Calculated properties

We ran PBE0@PBE on a 2D sheet of InAlSeTe and found that its calculated electronic band gap is 1.9 eV.

When bulk PbBr2 (Pnma) is measured, the optical gap is 3.93 eV (8 K, two-photon excitation spectroscopy). When a 2D sheet of orthorhombic lead bromide (#64) (4 layers) is calculated with HSE06@PBE, the calculated electronic band gap is 3.4 eV.

In experiments on NbNO (P21/c), the band gap is 2.1 eV (film). We ran GGA-PBEsol on the (110) surface of NbNO (I41md) (9.7 Å film) and found that its calculated electronic band gap is 1.6 eV.

Measurements on bulk RbBr (rocksalt, Fm-3m) find a band gap of 7.4 eV. When the (110) surface of CsCl-type RbBr (Pm-3m) (11.5 Å film) is calculated with PBE0@PBE, the calculated electronic band gap is 5.6 eV.

When tetragonal CdZn2S3 (#119) is calculated with GGA-PBE, the calculated electronic band gap is 1.5 eV.

As measured, bulk MgSe (zinc blende, F-43m) has a band gap of 4.05 eV (300 K). When a (110)-oriented surface of zinc-blende magnesium selenide (10.5 Å film) is calculated with rSCAN, the calculated electronic band gap is 3.2 eV.

When monoclinic ZrWO5 (#6) is calculated with GGA-PBE, the calculated electronic band gap is 0.7 eV.

Experimentally, InSe (phase not stated) has a band gap of 1.3 eV (298 K, direct, bulk). When monoclinic indium monoselenide (#8) is calculated with r2SCAN+D3(BJ), the calculated electronic band gap is 0.7 eV.

When tetragonal Cs2InAlBr4Cl2 (#139) is calculated with HSE, the calculated electronic band gap is 2.7 eV.

We ran HSE06@PBE on the (010) surface of Au2O3 (Fdd2) (9.6 Å film) and found that its calculated electronic band gap is 1.2 eV.

When orthorhombic Li9Bi2Sb (#71) is calculated with HSE06@PBE, the calculated electronic band gap is 0.9 eV.

When a (001)-oriented surface of tetragonal TiAl2 (#141) (12.2 Å film) is calculated with GGA-PBE, the calculated electronic band gap is 0.0 eV.

In the lab, bulk HfN (Fm-3m) shows a band gap of 0 eV (a metal, no gap). When a (10-10)-oriented surface of hexagonal hafnium nitride (#194) (8.1 Å film) is calculated with RPBE, the calculated electronic band gap is 0.0 eV.

In experiments on bulk GaAs (F-43m), the band gap is 1.4 eV (300 K). We ran HSEsol on a (110)-oriented surface of gallium arsenide (16.1 Å film) and found that its calculated electronic band gap is 1.5 eV.

We ran HSE06@PBE on a (010)-oriented surface of monoclinic SnGeSTe (#8) (6.3 Å film) and found that its calculated electronic band gap is 0.9 eV.

When bulk PbS (galena, Fm-3m) is measured, the band gap is 0.4 eV. We ran r²SCAN on a (001)-oriented surface of galena (lead sulfide) (#225) (9.0 Å film) and found that its calculated electronic band gap is 1.3 eV.

We ran vdW-DF-cx on Sc2InAlN4 (Pmm2) and found that its calculated electronic band gap is 1.2 eV.

When a 2D sheet of orthorhombic MgSn3O4 (#25) (2 layers) is calculated with rev-vdW-DF2, the calculated electronic band gap is 1.3 eV.

When orthorhombic K2AgBi (#63) is calculated with GGA-PBE, the calculated electronic band gap is 0.7 eV.

In the lab, AlGaO3 (alloy, R-3c) shows a band gap of 6.45 eV (film, XPS energy-loss onset). We ran HSE on AlGaO3 (Pm) and found that its calculated electronic band gap is 4.7 eV.

We ran HSE06@PBE on a (100)-oriented surface of tetragonal NaAg2SbS4 (#121) (12.1 Å film) and found that its calculated electronic band gap is 2.0 eV.

When a (010)-oriented surface of orthorhombic ordered Zr0.5Ti0.5Si2 (#59) (7.2 Å film) is calculated with r²SCAN, the calculated electronic band gap is 0.0 eV.

Experimentally, CsPbBr1.5Cl1.5 (alloy, Pnma) has a band gap of 2.72 eV. We ran HSE06@PBE on Cs2Pb2Cl3Br3 (Amm2) and found that its calculated electronic band gap is 2.7 eV.

As measured, bulk PbF2 (CaF2 type, Fm-3m) has a band gap of 5.0 eV (approximate). When the (010) surface of α-PbF2 (Pnma) (5.8 Å film) is calculated with r²SCAN, the calculated electronic band gap is 4.9 eV.

Experimentally, GaSb (P63mc) has a band gap of 0.84 eV (nanostructure, monochromated valence EELS onset). We ran GGA-PBE on the (10-10) surface of wurtzite GaSb (P63mc) (3.8 Å film) and found that its calculated electronic band gap is 1.2 eV.

We ran LDA on a (11-20)-oriented surface of trigonal Ga3PAs2 (#156) (7.9 Å film) and found that its calculated electronic band gap is 1.0 eV.

In experiments on bulk InAs (zinc blende, F-43m), the band gap is 0.42 eV. We ran GGA-PBEsol on a (110)-oriented surface of indium arsenide (12.9 Å film) and found that its calculated electronic band gap is 0.5 eV.

We ran PBE+D3 on SiGeO4 (C2221) and found that its calculated electronic band gap is 4.4 eV.

When Pb4SSe2Te (Pmmm) is calculated with LDA, the calculated electronic band gap is 0.0 eV.

Experimentally, bulk Ga2O3 (α, corundum, R-3c) has a band gap of 5.1 eV. We ran PBE0@PBE on a (0001)-oriented surface of corundum-type gallium oxide (9.0 Å film) and found that its calculated electronic band gap is 5.4 eV.

When tetragonal TlAlSe2 (#140) is calculated with GW (G₀W₀@PBEsol), the calculated electronic band gap is 1.1 eV.

When monoclinic NbSnS2Se2 (#8) is calculated with PBE+D3(BJ), the calculated electronic band gap is 0.0 eV.